{"formula": "Hf2TaIr", "sg": "P4/mmm", "case": "Vac_Ir[0] defect, supercell of 32 atoms", "xc": "r²SCAN", "mean outward shift of the defect site's first shell of neighbours [Å]": -0.051, "largest shift of a host atom [Å]": 0.051}
{"formula": "TaWS4", "sg": "R3m", "case": "As substituting for S (site 4 of 4), 1 in 16", "xc": "HSE12s", "density of states within about 0.4 eV of the Fermi level [states/eV per atom]": 0.277}
{"formula": "TiCoGeSi", "sg": "Pmn2_1", "xc": "HSE", "density of states within about 0.2 eV of the Fermi level [states/eV per atom]": 0.309}
{"formula": "MgFe6Ge6", "sg": "P6/mmm", "xc": "PBEsol+DMFT", "largest lasting moment of a d shell in the paramagnet [μB]": 1.258, "largest instantaneous moment of a d shell [μB]": 2.048}
{"formula": "Ti2ZnN", "sg": "P63/mmc", "case": "B substituting for N, 1 in 8", "xc": "GGA-PBEsol", "density of states within about 0.4 eV of the Fermi level [states/eV per atom]": 0.583}
{"formula": "cubic hafnium(IV) nitride", "sg": "I-43d", "case": "As_N defect, substituted fraction x = 1/16", "xc": "rev-vdW-DF2", "calculated widest gap near the Fermi level [eV]": 1.156, "calculated gap between filled and empty levels [eV]": 1.156, "experimental value": "undoped Hf3N4 (I-43d): band gap = 2.05 eV (soft X-ray absorption and emission spectroscopy)"}
{"formula": "Ni4Zn", "sg": "R-3m", "case": "(10-11) surface, 8.6 Å film", "xc": "HISS", "calculated band gap [eV]": 0.00}
{"formula": "PdSe6I2", "sg": "P-1", "case": "isolated sheet, 4 ML", "xc": "r2SCAN+D3(BJ)", "mean electron effective mass [electron masses]": 2.63}
{"formula": "SrZr2Pt2", "sg": "I4/mmm", "case": "O_i[0] defect, 25-atom simulation cell, with respect to the elemental phases", "xc": "r2SCAN+rVV10", "formation energy [eV]": -3.54}
{"formula": "IrNiAg5", "sg": "Cm", "xc": "MACE-MPA-0 (machine-learned potential)", "shear modulus (Hill average) [GPa]": 37.66, "Young's modulus (Hill average) [GPa]": 101.9, "highest zone-centre vibration of the computed cell [cm⁻¹]": 171.3, "Poisson's ratio (Hill average)": 0.353, "longitudinal speed of sound in a polycrystal [km/s]": 3.799, "transverse speed of sound in a polycrystal [km/s]": 1.810}
{"formula": "Li2UN2", "sg": "P-3m1", "case": "(11-20) surface, 5.2 Å film", "xc": "PBEsol+SOC", "remark": "doubtful", "density of states within about 0.2 eV of the Fermi level [states/eV per atom]": 1.110, "largest spin moment on one atom [μB]": 0.596, "largest orbital moment on one atom, in size [μB]": 0.663}
{"formula": "CoAgCu", "sg": "C2/m", "case": "(110) surface, 10.1 Å film", "xc": "r²SCAN", "mean distance to the nearest neighbour [Å]": 2.471, "distance between the film's outermost nuclei [Å]": 9.531, "shortest distance between two atoms [Å]": 2.305}
{"formula": "NaAgAlBS4", "sg": "C2", "xc": "GGA-PBEsol", "median energy of the optical transitions [eV]": 6.025}
{"formula": "ScNi2Au", "sg": "P4/mmm", "case": "neutral Sc-on-Au antisite, 32-atom cell", "xc": "LDA", "density of states within about 0.4 eV of the Fermi level [states/eV per atom]": 0.359}
{"formula": "aluminum hydride", "sg": "Cmcm", "case": "Ge_Al defect (site 1 of 2), substituted fraction x = 1/18", "xc": "WC", "remark": "doubtful: it includes the strain energy of another functional's geometry", "substitution energy [eV]": 2.41}
{"formula": "HfVS2Se2", "sg": "Cm", "case": "isolated sheet, layer count 1", "xc": "LDA", "remark": "doubtful: it includes the strain energy of another functional's geometry", "formation energy [eV per atom]": -1.05}
{"formula": "Y3Rh3In2", "sg": "P6_3/mcm", "case": "In_Rh[0] defect, supercell of 32 atoms", "xc": "GGA-PBEsol", "density of states within about 0.4 eV of the Fermi level [states/eV per atom]": 0.650}
{"formula": "SnO2", "sg": "Pnma", "case": "(100) surface, 9.2 Å film", "xc": "rigid-ion Morse (force field)", "surface energy [J/m²]": 1.31}
{"formula": "Ni3Au3InSn5", "sg": "P3m1", "case": "Vac_Ni[0] defect (site 2 of 3), supercell of 36 atoms", "xc": "GGA-PBEsol", "density of states within about 0.4 eV of the Fermi level [states/eV per atom]": 0.448}
{"formula": "CaY2Se4", "sg": "Imma", "case": "Bi_Se defect (4-fold site), substituted fraction x = 1/32", "xc": "HSE", "calculated widest gap near the Fermi level [eV]": 0.956, "calculated gap between filled and empty levels [eV]": 0.956, "net spin moment of the cell [μB]": 1, "largest spin moment on one atom [μB]": 0.339}
{"formula": "Al5In3", "sg": "Amm2", "xc": "GGA-PBEsol", "remark": "doubtful: the cell and its end members may not have kept one structure", "energy of mixing from Al and In in the P63/mmc structure [meV/atom]": 150.9}
{"formula": "InAlN2", "sg": "P3m1", "case": "Ge_Al defect (site 2 of 2), (0001) biaxial strain ε_∥ = -0.75% (ordered-cell indexing), 1 of 8 sublattice sites", "xc": "GGA-PBEsol", "lattice constant a [Å]": 3.287, "lattice constant c [Å]": 11.01, "mean distance from the doped site to its 4 nearest neighbours [Å]": 1.952, "change in volume per atom [%]": 0.904}
{"formula": "LaHfRh2", "sg": "P4/mmm", "xc": "GGA-PBEsol", "density of states within about 0.2 eV of the Fermi level [states/eV per atom]": 0.809, "mean Fermi velocity [10⁵ m/s]": 3.280, "shear modulus (Hill average) [GPa]": 32.57, "Young's modulus (Hill average) [GPa]": 90.30, "elastic constant C11 [GPa]": 178.0, "elastic constant C12 [GPa]": 104.1}
{"formula": "FeNi2", "sg": "P-62m", "case": "Vac_Fe[0] defect (site 2 of 2), supercell of 27 atoms", "xc": "r²SCAN", "mean outward shift of the defect site's first shell of neighbours [Å]": -0.133, "largest shift of a host atom [Å]": 0.615}